{"compound": "CaNiSn", "space_group": "P4/nmm", "system": "on the lattice of CaNiGe", "method": "PET-OMat-S (machine-learned potential)", "remark": "without LO-TO splitting", "highest-frequency Γ mode without LO–TO splitting [cm⁻¹]": 250}
{"compound": "Ti2W2GeSi", "space_group": "P4mm, tetragonal", "method": "HISS", "calculated electronic band gap [eV]": 0.00}
{"compound": "LuZr3", "space_group": "P4/mmm, tetragonal", "method": "r2SCAN", "ρλ figure of merit for basal-plane transport [10⁻¹⁶ Ω m²]": 11.54, "ρλ along the c-axis [10⁻¹⁶ Ω m²]": 11.37}
{"compound": "Cu2HgGeS2Te2", "space_group": "Fmm2", "method": "HSE06", "lowest zone-centre optic mode frequency (negative when imaginary) [cm⁻¹]": 16.27}
{"compound": "IrPS", "space_group": "Pmn21", "method": "PBEsol", "orientationally averaged effective hole mass (harmonic average) [mₑ]": 0.402, "Voigt–Reuss–Hill shear modulus [GPa]": 115.6, "Hill-averaged Young's modulus [GPa]": 291.5, "νH": 0.261, "isotropic aggregate VP [km/s]": 6.241}
{"compound": "BaCu2GaGe", "space_group": "I-4m2, tetragonal", "method": "r2SCAN", "calculated electronic band gap [eV]": 0.00}
{"compound": "PdCuO2", "space_group": "R-3m, rhombohedral", "method": "PBEsol", "elastic modulus C13 [GPa]": 149.6, "elastic modulus C33 [GPa]": 515.0, "elastic modulus C44 [GPa]": 36.27, "νH": 0.379, "isotropic aggregate VP [km/s]": 5.629, "transverse elastic wave velocity in the polycrystal [km/s]": 2.483}
{"compound": "RuSbAs", "space_group": "Pmn21, orthorhombic", "system": "on the lattice of NiSbAs", "method": "HSE06", "density of states N(E) averaged over approximately EF ± 0.2 eV [states/eV per atom]": 0.543}
{"compound": "ScCuSnS3", "space_group": "P21/m", "system": "on the lattice of YCuSnS3", "method": "HSEsol", "calculated electronic band gap [eV]": 1.59}
{"compound": "NiTe", "space_group": "R-3m", "system": "+2% uniaxial strain along [1-100]", "method": "r2SCAN+D3(BJ)", "density of states N(E) averaged over approximately EF ± 0.2 eV [states/eV per atom]": 0.665, "mean Fermi speed [10⁵ m/s]": 5.137, "energy difference ΔE with respect to the unstrained lattice [meV atom⁻¹]": 1.895, "uniaxial tensile stress (negative in compression) [GPa]": 1.434}
{"compound": "NbMo", "space_group": "Cmmm, orthorhombic", "method": "r2SCAN", "remark": "without LO-TO splitting", "highest-frequency Γ mode without LO–TO splitting [cm⁻¹]": 246}
{"compound": "Y2ScPt6Pd3", "space_group": "C2/m", "system": "+1.5% biaxial strain in the (010) plane", "method": "PBEsol", "remark": "without LO-TO splitting", "highest-frequency Γ mode without LO–TO splitting [cm⁻¹]": 212}
{"compound": "La6Cu3Ni", "space_group": "Amm2", "system": "-0.5% uniaxial strain along [010]", "method": "PET-OMAD-S (machine-learned potential)", "atomic volume [Å³ per atom]": 24.4}
{"compound": "SrPdZn3", "space_group": "I4mm, tetragonal", "method": "PET-OMat-S (machine-learned potential)", "formation energy from the elements [eV/atom]": -0.40}
{"compound": "Li2O", "space_group": "Fm-3m, cubic", "method": "WC", "atomic volume [Å³ per atom]": 8.2, "lab value": "volume = 8.22 Å³/atom (diffraction)"}
{"compound": "WSi2C3", "space_group": "Imm2", "method": "vdW-DF2", "lowest zone-centre optic mode frequency (negative when imaginary) [cm⁻¹]": 174.8}
{"compound": "RbNa5H6", "space_group": "P-62m, hexagonal", "method": "PBEsol", "remark": "doubtful: the cell and its end members may not have kept one structure", "mixing energy relative to NaH and RbH in the P63/mmc structure [meV atom⁻¹]": 35.3}
{"compound": "HfPtCu2", "space_group": "P4/mmm, tetragonal", "method": "PBEsol", "elastic modulus C13 [GPa]": 140.2, "elastic modulus C33 [GPa]": 194.1, "elastic modulus C44 [GPa]": 28.66, "νH": 0.411, "isotropic aggregate VP [km/s]": 3.935, "transverse elastic wave velocity in the polycrystal [km/s]": 1.529}
{"compound": "Hf4CN2", "space_group": "I4/mmm", "method": "r2SCAN", "phonon contribution to the basal-plane electrical resistivity at room temperature [μΩ-cm]": 40.42, "phonon resistivity ρph parallel to c at room temperature [μΩ-cm]": 34.23, "e-ph coupling constant": 0.759, "electron mean free path λ (300 K) [nm]": 3.449}
{"compound": "Cs2SnHgCl6", "space_group": "R-3, rhombohedral", "system": "on the lattice of Cs2SnHgBr6", "method": "r2SCAN", "calculated electronic band gap [eV]": 1.03}
{"compound": "CuHg2AlTe4", "space_group": "Cm", "method": "PBEsol", "Voigt–Reuss–Hill shear modulus [GPa]": 17.45, "Hill-averaged Young's modulus [GPa]": 46.39, "νH": 0.329, "isotropic aggregate VP [km/s]": 3.166, "transverse elastic wave velocity in the polycrystal [km/s]": 1.597, "Debye temperature from elastic wave velocities [K]": 170.8}
{"compound": "half-Heusler LaPdBi", "method": "PET-OMAD-S (machine-learned potential)", "isotropic aggregate VP [km/s]": 3.389, "transverse elastic wave velocity in the polycrystal [km/s]": 1.846, "Debye temperature from elastic wave velocities [K]": 204.5}
{"compound": "Cu2GeTe3", "space_group": "Imm2, orthorhombic", "method": "r2SCAN+SOC", "density of states N(E) averaged over approximately EF ± 0.2 eV [states/eV per atom]": 0.144}
{"compound": "LiAg2Al3Te6", "space_group": "P31m, trigonal", "method": "PBEsol", "remark": "doubtful", "average high-frequency dielectric constant": 12.94, "isotropically averaged refractive index n(λ → ∞)": 3.597}
{"compound": "BaMnSi", "space_group": "P4/nmm, tetragonal", "method": "rSCAN", "calculated electronic band gap [eV]": 0.00}
{"compound": "HfMgAl2", "space_group": "P4/mmm, tetragonal", "method": "r2SCAN", "density of states N(E) averaged over approximately EF ± 0.2 eV [states/eV per atom]": 0.272, "mean Fermi speed [10⁵ m/s]": 7.693, "direction-averaged Drude plasma frequency [eV]": 5.329, "Drude ħω_p (ab-plane component) [eV]": 5.171, "c-axis Drude plasma frequency [eV]": 5.632, "ρ0λ averaged over transport directions [10⁻¹⁶ Ω m²]": 15.79}
{"compound": "Ga2AlB2As5", "space_group": "Cm, monoclinic", "method": "r2SCAN", "formation energy from the elements [eV/atom]": -0.20}
{"compound": "ordered Ti0.5Hf0.5B", "space_group": "Amm2, orthorhombic", "method": "r2SCAN", "density of states N(E) averaged over approximately EF ± 0.2 eV [states/eV per atom]": 0.482, "mean Fermi speed [10⁵ m/s]": 4.285, "direction-averaged Drude plasma frequency [eV]": 4.766, "ρ0λ averaged over transport directions [10⁻¹⁶ Ω m²]": 10.65}
{"compound": "Ba2Mg2SeS3", "space_group": "Pmm2, orthorhombic", "method": "HSE06", "atomic volume [Å³ per atom]": 26.1}
{"compound": "BaNi", "space_group": "P63/mmc, hexagonal", "method": "r2SCAN", "lowest zone-centre optic mode frequency (negative when imaginary) [cm⁻¹]": 40.48}
{"compound": "SiCO2Cl", "space_group": "C2/m, monoclinic", "method": "PBEsol", "lowest zone-centre optic mode frequency (negative when imaginary) [cm⁻¹]": 24.79, "average high-frequency dielectric constant": 2.959, "isotropically averaged refractive index n(λ → ∞)": 1.720}
{"compound": "4H hexagonal Ag", "system": "+2% biaxial strain in the (0001) plane", "method": "GFN1-xTB (tight binding)", "atomic volume [Å³ per atom]": 19.2, "lab value": "unstrained Ag (P63/mmc): volume = 18.04 Å³/atom (diffraction)"}